First-principles data

Within BEEF-vdW, Fe2Co2Ni3 (space group Cmmm) is found to have a magnetization M of 1.51 μB/atom.
USn2 (space group Cmmm, No. 65) was studied in PBEsol, where its magnetization M equals 0.80 μB/atom.
KCoGaF6 (space group P312, No. 149) was studied in PBEsol, where its magnetization M equals 0.33 μB/atom.
Within PBEsol, UIr (space group P2_1/c, No. 14) (+4.5% uniaxial deformation along [010]) is found to have a magnetization M of 0.68 μB/atom. Measurements on unstrained UIr (P21/c) find a net moment of 0.25 μB/atom.
Within HSE06, Fe2Ge4SeTe5 (space group C2/m) is found to have a magnetization M of 0.64 μB/atom.
holmium monoselenide (space group I4/mmm, No. 139) (under uniaxial strain of +3% in the [100] direction, other dimensions fixed) was studied in GAM, where its magnetization M equals 0.00 μB/atom.
IrNi5 (space group P-62m, No. 189) (pressurized to 16 GPa) was studied in AM05, where its magnetization M equals 0.59 μB/atom.
NdCuSn3 (space group I4mm, No. 107) was studied in HSE12 (remark: not the ground state), where its magnetization M equals 0.63 μB/atom.
Within AM05, NbCo2 (space group P6_3/mmc, No. 194) is found to have a magnetization M of 0.25 μB/atom.
Within MVS, Mg5VO6 (space group C2/m, No. 12) is found to have a magnetization M of 0.25 μB/atom.
Hf4NbVSe6Te6 (space group P1) was studied in r²SCAN+rVV10, where its magnetization M equals 0.12 μB/atom.
MnCo2PtNi4 (space group P4/mmm, No. 123) was studied in r2SCAN, where its magnetization M equals 1.32 μB/atom.
Within LDA+SOC, VMn2Ge (space group P4/mmm, No. 123) (+1.2% (100) biaxial strain) is found to have a magnetization M of 0.20 μB/atom.
Within PBEsol, CeFe2Al3 (space group P6/mmm) (remark: doubtful) is found to have a magnetization M of 0.00 μB/atom.
Within HSE06, LiOsCl6 (space group R-3, No. 148) is found to have a magnetization M of 0.38 μB/atom.
Fe5Ir (space group Cmmm) (at 7.5 GPa) was studied in r²SCAN-L, where its magnetization M equals 2.21 μB/atom.